Computed values

Rb3K(CO3)2 in P-3m1 | r2SCAN | electron DOS mass m$_{de}$ 0.57 m0 | effective DOS N$_{c}$ (T = 300 K) 1.1e+19 cm⁻³ | E$_{CB2}$ − E$_{CB1}$ 1.67 eV | hole mass 5.3 m0 | density of states effective mass of holes 6.4 m0 | effective density of states at the valence band edge at 300 K 4e+20 cm⁻³
MgMn$_{2}$O$_{12}$Si$_{4}$ in C2, no. 5 | r2SCAN+U | electron DOS mass m$_{de}$ 2.0 m0 | effective DOS N$_{c}$ (T = 300 K) 7.3e+19 cm⁻³ | gap to the next-higher conduction band in the same spin channel 2.27 eV | energy distance to the bottom of the conduction band of opposite spin 0.33 eV | hole mass 4.3 m0 | density of states effective mass of holes 3.8 m0
RbMnP3O9 in Pnma | r2SCAN+U | average net Bader charge per Rb atom 0.91 e | average net Bader charge per Mn atom 1.66 e | average net Bader charge per P atom 3.86 e | average net Bader charge per O atom -1.57 e
Sc8Ru2Al in Imm2 | r2SCAN | g(E$_{F}$) 0.71 per eV per atom
B$_{6}$Ba$_{2}$O$_{13}$Zn$_{2}$ in P$\bar{1}$, no. 2 | r2SCAN shifted to the HSE06 gap | static refractive index n(0) 1.65 | clamped-ion dielectric permittivity ε(∞) 2.74 | optical constant n at 589 nm 1.67 | long-wavelength birefringence 0.069 | birefringence Δn at 589 nm 0.072 | Abbe number V$_{d}$ 67
BaMnCr2O8 in P-3m1 | r2SCAN+U | mean Bader basin volume V$_{Bader}$ of Ba 24.1 Å^3 | mean Bader basin volume V$_{Bader}$ of Mn 9.4 Å^3 | mean Bader basin volume V$_{Bader}$ of Cr 7.3 Å^3 | mean Bader basin volume V$_{Bader}$ of O 16.9 Å^3
B$_{2}$H$_{12}$Li$_{2}$N$_{2}$ in P2$_{1}$2$_{1}$2$_{1}$, no. 19 | r2SCAN+rVV10 | mean atomic volume 7.9 Å³ per atom [observed: volume 8.78 Å³/atom (298 K, diffraction)]
Pd$_{3}$Ti$_{4}$V in P4/mmm, no. 123 | r2SCAN | ΔH$_{f}$ -0.41 eV per atom
Bi2CoSnO6 in P21/c | r2SCAN+U | bulk elastic modulus 154 GPa
HfO$_{4}$Zr in P2$_{1}$, no. 4 | r2SCAN | 44 component of the elastic stiffness tensor in Voigt notation 88.8 GPa | 55 component of the elastic stiffness tensor in Voigt notation 129 GPa | 66 component of the elastic stiffness tensor in Voigt notation 91.7 GPa | 15 component of the elastic stiffness tensor in Voigt notation 4.0 GPa | 25 component of the elastic stiffness tensor in Voigt notation 0.8 GPa | 35 component of the elastic stiffness tensor in Voigt notation 0.1 GPa
K$_{3}$P$_{2}$Sc in Ibam, no. 72 | r2SCAN+rVV10 | valence-band separation E$_{v1}$ − E$_{v2}$ 0.43 eV
TlMnAs3S6 in P31c | r2SCAN | mean Bader basin volume V$_{Bader}$ of Tl 30.3 Å^3 | mean Bader basin volume V$_{Bader}$ of Mn 11.6 Å^3 | mean Bader basin volume V$_{Bader}$ of As 21.6 Å^3 | mean Bader basin volume V$_{Bader}$ of S 27.4 Å^3